First-principles data

formula & space group & case & observed & functional & remark & result \\
\hline
Cs$_2$F$_6$RbSc (110) surface & Fm$\bar{3}$m & 6.6 Å film & - & hybrid DFT (HSE06) & - & calculated VBM–CBM gap 7.04 eV \\
Ta3Nb2N5 & P-6m2 & neutral N vacancy (next to 6 Nb), 40-atom cell, from the pure elements & - & DFT (PBEsol) & - & ΔE$_f$ 4.79 eV \\
CaInNSr (001) surface & Cmcm & 4.9 Å film & - & DFT-LDA & - & work function 2.10 eV \\
Mo$_3$Nb$_2$Ta (100) surface & Pmma & 9.1 Å film & - & DFT-LDA & doubtful: it includes the strain energy of another functional's geometry & surface energy σ 2.96 J m-2 \\
PdS$_4$Sn & P2/m & nanosheet, 1 layer & - & PBEsol+DMFT & - & largest long-lived d-shell local moment in the paramagnetic state 0.020 μ_B; max. instantaneous d moment 0.989 μ_B \\
AlNi$_2$Pt$_3$ & Cmmm & - & - & hybrid DFT (HSE06) & doubtful: the cells may be in different spin or electronic states, so their differences needn't come from the stated change & magnetization M 0.45 Bohr magnetons per atom \\
Al$_3$IrRu$_2$Sc$_3$ (10$\bar{1}$0) surface & P$\bar{6}$2m & 17.6 Å film & - & PET-OMat-S (machine-learned potential) & - & surface energy σ 1.53 J m-2 \\
Sc3FeIn3Ge2 & P-62m & (10-10) surface, 6.1 Å film & - & r2SCAN+SOC & - & electronic DOS in a window of about ±0.2 eV centered on the Fermi energy 0.342 states/eV per atom; max. atomic spin moment m$_s$ 2.395 μ_B; largest absolute orbital contribution to an atom's magnetic moment 0.054 μ_B \\
AuZn (001) surface & P2$_1$3 & 7.5 Å film & - & r2SCAN+SOC & doubtful & electronic DOS in a window of about ±0.2 eV centered on the Fermi energy 0.272 states/eV per atom \\
GdNbO$_4$ & C2/c & - & band gap = 4.93 eV (monoclinic fergusonite, powder, UV-vis diffuse reflectance) & r2SCANh & - & calculated max. energy gap near E$_F$ 4.916 eV; calculated E$_{LUMO}$ − E$_{HOMO}$ 4.916 eV; max. atomic spin moment m$_s$ 6.950 μ_B \\
Co$_3$Pt$_2$Rh (10$\bar{1}$0) surface & P$\bar{3}$m1 & 9.2 Å film & - & DFT (r2SCAN) & - & electronic DOS in a window of about ±0.2 eV centered on the Fermi energy 0.942 states/eV per atom; spin polarization ratio near the Fermi energy -56.38 %; max. atomic spin moment m$_s$ 2.185 μ_B \\
BiZr & P4/nmm & - & - & DFT (PBEsol) & - & lowest zone-center optical phonon frequency (negative if imaginary) 65.21 cm^-1 \\